compound & space group & system & measured & functional & remark & result \\
\hline
Ni2NCl & P-4m2, #115 & - & - & PET-OMAD-S (machine-learned potential) & without LO-TO splitting & highest Γ-point phonon frequency 718 cm-1 \\
Zn3Al2S6 (zinc aluminum sulfide) & R3, #146 & - & - & PBEsol & - & average volume per atom 20.2 A^3/atom \\
LiErSe2 & R-3m & -1.2% biaxial strain in the (0001) plane & - & PBE & - & theoretical band gap 0.00 eV \\
Na-Zn-Al compound NaZn2Al2 & I4/mmm, #139 & - & - & PBEsol & - & DOS within ~0.2 eV of EF 0.337 states/eV per atom \\
Zn2SnGeO6 & R3 & +2.25% biaxial strain in the (0001) plane & - & r2SCAN & - & strain perpendicular to the (0001) plane -1.685 % \\
TaWS2Se2 & - & ultrathin sheet, +0.8% uniaxial strain in its plane, at right angles to a shortest lattice vector & - & PBE+SOC & doubtful & work function Φ 5.51 eV \\
Eu3AsBr3 & I4132 & - & - & PBE+U & - & largest on-site spin moment 6.740 μ_B \\
Bi2SbTe2S & P-3m1, #164 & - & - & MACE-MPA-0 (machine-learned potential) & - & enthalpy of formation -0.10 eV per atom \\
NbN & P63mc & - & NbN (phase not stated): density 8470 kg/m³ & PBE & - & density 6.751 g/cm³; mean NN distance 1.978 Å; length of lattice vector a 3.183 Å; lattice parameter c 5.995 Å; shortest distance between niobium and a neighbouring atom 1.978 Å \\
β-tridymite SiO2 & P63/mmc, #194 & - & volume 15.23 Å³/atom (diffraction) & BKS (force field) & - & average volume per atom 16.9 A^3/atom \\
BaCu3O4 & Cmmm & - & a = 5.5, b = 10.98 Å (X-ray diffraction, on the paper's own axes) & LDA & - & length of lattice vector a 5.420 Å; lattice parameter b 10.85 Å; lattice parameter c 3.859 Å; density 5.737 g/cm³; mean NN distance 2.000 Å; d_min(O–first shell) 1.886 Å \\
SbMoN & P4/nmm, #129 & - & - & r2SCAN & doubtful: it includes the strain energy of another functional's geometry & enthalpy of formation 0.47 eV per atom \\
rutile MnF2 & - & - & transverse speed of sound 2.804 km/s (rutile, 298 K, isotropic Hill average from single-crystal elastic constants, resonance), Debye temperature 397.5 K (rutile, 298 K, from elastic constants, from Hill average sound velocities at room temperature, ultrasonic pulse) & r2SCAN & - & polycrystalline transverse sound velocity 2.722 km/s; Debye characteristic temperature from elastic data 388.6 K \\
RbAlPBr & Cc, #9 & - & - & vdW-DF-C09 & - & hole eff. mass (directional harmonic avg.) 1.718 m_e \\
Mo-Ag compound MoAg & Cmme, #67 & - & - & PBEsol & - & average volume per atom 16.0 A^3/atom \\
TaWC2 (tantalum tungsten carbide) & R-3m, #166 & +1.2% uniaxial strain along [1-100] & - & PBE & doubtful: the k-mesh, or the interpolation on it, may be too coarse & DOS within ~0.2 eV of EF 0.386 states/eV per atom \\
Pb2BiTaO6 (lead bismuth tantalum oxide) & I4/m, #87 & - & - & LAK & - & theoretical band gap 1.74 eV \\
NiCoSi4 (nickel cobalt silicide) & R-3m, #166 & at 16 GPa & - & PBEsol & - & DOS within ~0.4 eV of EF 0.168 states/eV per atom \\
Sr3LaTaAl3O12 & Amm2, #38 & - & - & MACE-MPA-0 (machine-learned potential) & - & average volume per atom 11.8 A^3/atom \\
B2 IrAl & Pm-3m, #221 & - & - & PBE & - & incompressibility 231 GPa \\
Mn-Fe compound MnFe & P4/nmm, #129 & -1.5% biaxial strain in the (001) plane & - & PBEsol & - & average volume per atom 10.7 A^3/atom \\
Ta2V3CN4 & P3m1, #156 & - & - & MACE-MPA-0 (machine-learned potential) & - & incompressibility 269 GPa \\
tetragonal WSi2 & I4/mmm, #139 & -1.5% biaxial strain in the (100) plane & - & revPBE & - & DOS within ~0.2 eV of EF 0.089 states/eV per atom; strain energy 10.19 meV per atom; mean in-plane stress (negative in compression) -8.115 GPa \\
TiWN & Cm & -2.25% biaxial strain in the (001) plane & - & r2SCAN & - & longest Ti bond length in the first coordination shell 2.077 Å; strain perpendicular to the (001) plane 2.076 % \\
CuGa5S8 (copper gallium sulfide) & P-42m, #111 & - & - & PBEsol & - & hole eff. mass (directional harmonic avg.) 1.280 m_e; shear modulus (VRH average) 29.41 GPa; Young's modulus (Voigt–Reuss–Hill average) 73.57 GPa; second-order elastic constant C11 75.64 GPa; second-order elastic constant C12 44.88 GPa; second-order elastic constant C13 33.40 GPa \\
SnSiO4 & Cmmm & -0.5% biaxial strain in the (001) plane & - & PBEsol & - & static k value 12.8 \\
CaAl2Si2 & P-3m1 & - & volume 21.11 Å³/atom (diffraction) & r2SCAN & - & average volume per atom 21.1 A^3/atom \\
PbSnO3 (lead tin oxide) & P4mm, #99 & - & - & PBE & - & lowest optical-branch frequency at the BZ center (negative for an imaginary mode) -62.99 cm-1 \\
BaCu2O2 & I41/amd & -3% biaxial strain in the (100) plane & - & LDA+U & - & CBM effective mass 0.33 m_e \\
CHfSiO6 & P1 & +3% biaxial strain in the (100) plane, other dimensions held & - & PBE & - & theoretical minimum direct energy gap 4.579 eV \\
CdHg5Te6 & C2 & - & - & r²SCAN+D4 & doubtful: it includes the strain energy of another functional's geometry & enthalpy of formation -0.19 eV per atom \\
In3AlSb4 (indium aluminum antimonide) & P3m1, #156 & - & - & PBEsol & - & incompressibility 41 GPa \\